Simulation summary

GaBi (gallium bismuthide) in F-43m, keeping the GaSb lattice | PW91 (remark: doubtful) | N(E) within ~0.2 eV of E_F: 0.066 states/eV per atom
SnPbY6 in P4/mmm | PBE | density: 6.226 g/cm3 | avg. NN distance r_NN: 3.414 Å | a-axis length: 4.859 Å | c-axis lattice parameter: 9.708 Å | mean distance between the yttrium site and the 12 closest atoms: 3.435 Å
wurtzite gallium arsenide in P63mc | WC (remark: without LO-TO splitting) | ω_max(Γ): 268 cm⁻¹ [lab value: GaAs (P63mc): highest zone-centre phonon 267 cm⁻¹ (nanostructure, Raman scattering at room temperature)]
Al2Cu2Co in R3m | LAK | N(E) within ~0.2 eV of E_F: 0.348 states/eV per atom | spin polarization near the Fermi level: -16.75 % | maximum atom-resolved spin moment: 1.690 μB
Al2GaInSb4 in P-4m2, uniaxial [110] strain of +1% | HSE06@PBE | calculated energy gap: 0.87 eV
Sn2Mn3V3 in P-6m2, (0001) biaxial strain, ε = +1.6% | WC | N(E) within ~0.2 eV of E_F: 0.785 states/eV per atom | spin polarization near the Fermi level: 25.77 % | maximum atom-resolved spin moment: 1.227 μB
ordered NaMg0.5Cd0.5 in P63/mmc, uniaxial [1-100] strain of +4.5% | MACE-MPA-0 (machine-learned potential) | frequency of the lowest Γ-point optical mode (negative values denote imaginary frequencies): 39.07 cm⁻¹
InBi in Immm, +0.5% uniaxial strain along [100] | PBEsol | maximum first-shell bond length around indium: 3.292 Å | avg. transverse strain ε_T: -0.108 %